Simulation summary

compound & space group & system & experiment & functional & remark & volume [Å³ per atom] \\
\hline
Pt2Al3 & P-3m1 & - & - & EAM (force field) & - & 16.4 \\
Be$_3$Hg$_2$Zn$_3$S$_8$ & P3m1 & - & - & r²SCAN & - & 19.0 \\
Au$_2$Al & P6$_3$/mmc & - & - & GGA-PBEsol & - & 16.3 \\
Hf4Pt3Pd & Pm & - & - & GGA-PBEsol & - & 18.3 \\
CuRhNi$_2$Al$_2$ & Amm2 & - & - & r2SCAN+rVV10 & - & 12.1 \\
NiAg$_4$Al$_5$ & P3m1 & biaxially strained by -1% in the (0001) plane & - & PET-OMat-S (machine-learned potential) & - & 15.9 \\
bismuth chromite & R3c & - & BiCrO3 (C2/c): volume 11.77 Å³/atom (50 K, diffraction) & GGA-PBEsol & not the ground state & 11.7 \\
Co$_3$Al$_2$Si & P4/mmm & AFM, alternating (110) planes & - & r²SCAN & - & 11.1 \\